Computed values

With r2SCAN, we obtain for ScBiO3 (Pnma) a magnetic moment per atom of 0.00 Bohr magnetons per atom.
Calculations on Hg3Te2I2 (C2) with r²SCAN+rVV10 yield an average volume per atom of 35.5 Å^3/atom. As measured, Hg3Te2I2 (C2/c) has a volume of 34.77 Å³/atom (diffraction).